{"compound": "Al6 Ti1 W1", "space_group": "#12", "system": "neutral Al monovacancy (next to 8 Al, 2 Ti and 2 W), 24-atom supercell", "method": "GGA-PBE", "density of states within about 0.4 eV of the Fermi level [states/eV per atom]": 0.378}
{"compound": "Al1 In1 O3", "space_group": "#155", "system": "Zn incorporated on the In sublattice, 1 out of 8", "method": "GGA-PBE", "lattice constant a [Å]": 5.221, "lattice constant c [Å]": 13.72, "mean distance from the doped site to its 6 nearest neighbours [Å]": 2.209, "change in volume per atom [%]": -1.053}
{"compound": "In3 Ru1 (001)", "space_group": "#136", "system": "thickness t = 7.2 Å", "method": "r²SCAN", "work function [eV]": 4.30}
{"compound": "ordered TiSi0.5Sn0.5", "space_group": "#31", "method": "GGA-PBE", "remark": "doubtful", "density of states within about 0.2 eV of the Fermi level [states/eV per atom]": 0.402}
{"compound": "Ge3 H1", "system": "free-standing 2D crystal, bromine replacing the outermost hydrogen", "method": "HSE06", "calculated band gap [eV]": 0.97}
{"compound": "ordered W0.5Mo0.5S2", "space_group": "#164", "system": "Bi incorporated on the Mo sublattice, 1 out of 8", "method": "PBE+D3(BJ)", "substitution energy [eV]": 6.64}
{"compound": "Cr1 N2 Ti1", "space_group": "#123", "method": "GGA-PBEsol", "density of states within about 0.4 eV of the Fermi level [states/eV per atom]": 0.467, "spin polarisation near the Fermi level [%]": 15.28, "largest spin moment on one atom [μB]": 2.288}
{"compound": "ZrTiO4", "space_group": "Pmc21", "method": "GGA-PBE", "energy of formation [eV per atom]": -3.18, "observed": "ZrTiO4 (orthorhombic alpha-PbO2 type, disordered, Pbcn): formation enthalpy = -2015 kJ/mol (powder, 298 K, oxide-melt solution calorimetry with tabulated oxide enthalpies)"}
{"compound": "Cu3Sn", "space_group": "P63/mmc", "system": "Bi substituting for Sn, 1 in 6", "method": "r²SCAN", "substitution energy [eV]": 0.88}
{"compound": "TiS", "space_group": "P-6m2", "system": "Hf substituting for Ti, 1 in 18", "method": "GGA-PBE", "substitution energy [eV]": 0.05}
{"compound": "W2GeSi3", "space_group": "Aem2", "method": "LDA", "lattice constant a [Å]": 9.086, "lattice constant b [Å]": 4.544, "lattice constant c [Å]": 7.865}
{"compound": "C54-titanium disilicide", "system": "Nb incorporated on the Ti sublattice, 1 out of 12", "method": "GGA-PBE", "density of states within about 0.4 eV of the Fermi level [states/eV per atom]": 0.345}
{"compound": "B1 silver chloride (110)", "system": "thickness t = 21.2 Å", "method": "r2SCAN+rVV10", "electron affinity [eV]": 4.28, "observed": "AgCl (Fm-3m): electron affinity = 3 eV"}
{"compound": "HfW", "space_group": "Cmmm", "system": "(100) surface, 11.7 Å film", "method": "LDA", "remark": "doubtful: it includes the strain energy of another functional's geometry", "surface energy [J/m²]": 2.62}
{"compound": "aluminum (Al)", "system": "(0001)-oriented slab, about 7 Å thick, with cobalt in place of the outermost aluminum", "method": "GGA-PBEsol", "mean distance to the nearest neighbour [Å]": 2.421, "height between the outermost atoms [Å]": 3.580, "distance from a replaced site to the nearest atom of the rest of the film [Å]": 2.421}
{"compound": "potassium tetraselenoantimonate (K3SbSe4)", "space_group": "#161", "system": "Cl incorporated on the Se sublattice (4-fold site), 1 out of 16", "method": "HSE06@PBE", "remark": "doubtful", "calculated widest gap near the Fermi level [eV]": 0.873}
{"compound": "Gd2O3", "space_group": "Ia-3", "system": "Y substituting for Gd (site 2 of 2), 1 in 16", "method": "HSE06", "calculated widest gap near the Fermi level [eV]": 5.093, "calculated gap between filled and empty levels [eV]": 5.093, "net spin moment of the cell [μB]": 105, "largest spin moment on one atom [μB]": 6.869, "observed": "undoped Gd2O3 (cubic, Ia-3): band gap = 5.4 eV"}
{"compound": "O6 Sr2 Ti1 Zr1 (100)", "space_group": "#87", "system": "thickness t = 11.2 Å", "method": "GGA-PBEsol", "electron affinity [eV]": 3.13}
{"compound": "C1 O4 Si1", "space_group": "#20", "method": "GGA-PBEsol", "lowest optical phonon at the zone centre (negative if imaginary) [cm⁻¹]": 109.4}
{"compound": "Zr3Ag3In2", "space_group": "Pmm2", "system": "Zn substituting for In (site 2 of 2), 1 in 8", "method": "GGA-PBEsol", "lattice constant a [Å]": 5.056, "lattice constant b [Å]": 5.950, "lattice constant c [Å]": 5.229, "mean distance from the doped site to its 12 nearest neighbours [Å]": 2.988, "change in volume per atom [%]": -1.290}
{"compound": "Mg1 O3 Zn2", "space_group": "#25", "system": "neutral O monovacancy (site 2 of 4), 24-atom supercell", "method": "PBEsol+U+D3(BJ)", "calculated widest gap near the Fermi level [eV]": 1.590, "calculated gap between filled and empty levels [eV]": 1.590, "observed": "Mg1 O3 Zn2 (alloy, P63mc): band gap = 3.99 eV (film, optical transmission)"}
{"compound": "N3 Ti2 V1 (001)", "space_group": "#139", "system": "thickness t = 6.3 Å", "method": "GGA-PBEsol", "work function [eV]": 3.02}
{"compound": "VS2", "space_group": "P-3m1", "method": "r2SCAN+rVV10", "volume [Å³ per atom]": 17.1}
{"compound": "Cs1 Rb1 Se3", "space_group": "#36", "method": "GGA-PBEsol", "energy of formation [eV per atom]": -0.81}
{"compound": "As5 Ga1 In5 P1", "space_group": "#156", "method": "GGA-PBEsol", "lattice constant a [Å]": 4.230, "lattice constant c [Å]": 20.78}
{"compound": "epsilon-FeSi", "space_group": "P213", "system": "neutral Si vacancy, 32-atom cell, Si-rich", "method": "SevenNet-0 (machine-learned potential)", "defect formation energy [eV]": 2.53}
{"compound": "ordered GaTe0.25Se0.75", "space_group": "#156", "system": "Hg incorporated on the Ga sublattice (site 2 of 4), 1 out of 16", "method": "PBE+D3(BJ)", "substitution energy [eV]": 1.03}
{"compound": "aluminum tantalate (AlTaO4)", "space_group": "#36", "method": "SevenNet-l3i5 (machine-learned potential)", "volume [Å³ per atom]": 12.2, "observed": "AlTaO4 (C2/m): volume = 11.73 Å³/atom (diffraction)"}
{"compound": "tetragonal γ-lithium aluminate (001)", "system": "thickness t = 4.7 Å", "method": "PBEsol+D3", "remark": "doubtful: it includes the strain energy of another functional's geometry", "surface energy [J/m²]": 2.10}
{"compound": "silver selenide (Ag2Se)", "space_group": "#19", "system": "Te incorporated on the Se sublattice, 1 out of 8", "method": "BLYP+D3", "remark": "doubtful: it includes the strain energy of another functional's geometry", "substitution energy [eV]": 0.32}
{"compound": "ordered Ta0.5Nb0.5P (010)", "space_group": "#7", "system": "thickness t = 4.7 Å", "method": "GGA-PBEsol", "mean distance to the nearest neighbour [Å]": 2.483, "distance between the film's outermost nuclei [Å]": 3.796, "shortest distance between two atoms [Å]": 2.443}
{"compound": "ordered WSe1.5S0.5", "space_group": "#8", "system": "free-standing 2D crystal, number of layers: 1", "method": "HSE06@PBE", "calculated smallest direct gap [eV]": 2.125}